Ag8In8Te7Se8Br (C2) by HSEsol -> total magnetic moment per atom 0.00 Bohr magnetons per atom
rhombohedral Ba8Pt5 (R-3m, #166) by DFT (r2SCAN) -> total magnetic moment per atom 0.00 Bohr magnetons per atom
MnPd5Ge (P4/mmm) by DFT (r2SCAN) -> total magnetic moment per atom 0.00 Bohr magnetons per atom
hexagonal DyZnGa (P6_3/mmc, #194) by DFT (r2SCAN) (remark: 4f moments left out) -> total magnetic moment per atom 0.00 Bohr magnetons per atom
La3Pd3Cu2 (Cmcm) by DFT (r2SCAN) -> total magnetic moment per atom 0.00 Bohr magnetons per atom
tetragonal Sc2BC2 (I4/mmm, #139) by DFT (r2SCAN) -> total magnetic moment per atom 0.00 Bohr magnetons per atom
triclinic MnAl7Ru8O32 (P-1, #2) by hybrid DFT (HSE06) (remark: the magnetic order is undecided) -> total magnetic moment per atom 0.08 Bohr magnetons per atom
Sr2CoSi2O7 (P-421m) by r2SCAN+U -> total magnetic moment per atom 0.00 Bohr magnetons per atom; vs observed: saturation moment per atom = 0.2917 μB (single crystal, in a saturating field, 2 K, high-field magnetization up to 32 T)
hexagonal TlBi2 (P6/mmm, #191) by r2SCAN+rVV10 -> total magnetic moment per atom 0.00 Bohr magnetons per atom
monoclinic Ba7CuRu16O48 (Cm, #8) by DFT (r2SCAN) -> total magnetic moment per atom 0.01 Bohr magnetons per atom
orthorhombic Co5B16 (Pmma, #51) by DFT (r2SCAN) -> total magnetic moment per atom 0.00 Bohr magnetons per atom
tetragonal NaAuGa3 (I4mm, #107) by r2SCAN+rVV10 -> total magnetic moment per atom 0.00 Bohr magnetons per atom
orthorhombic Ba6Pd (Pnma, #62) by DFT (r2SCAN) (remark: the magnetic order is undecided) -> total magnetic moment per atom 0.09 Bohr magnetons per atom
hexagonal V4GaC3 (P6_3/mmc, #194) by DFT (LDA) -> total magnetic moment per atom 0.00 Bohr magnetons per atom
monoclinic Na2TiTe3 (C2/m, #12) by r2SCAN+rVV10 -> total magnetic moment per atom 0.00 Bohr magnetons per atom
orthorhombic Sr2CeO4 (Pbam, #55) by hybrid DFT (HSE06) -> total magnetic moment per atom 0.00 Bohr magnetons per atom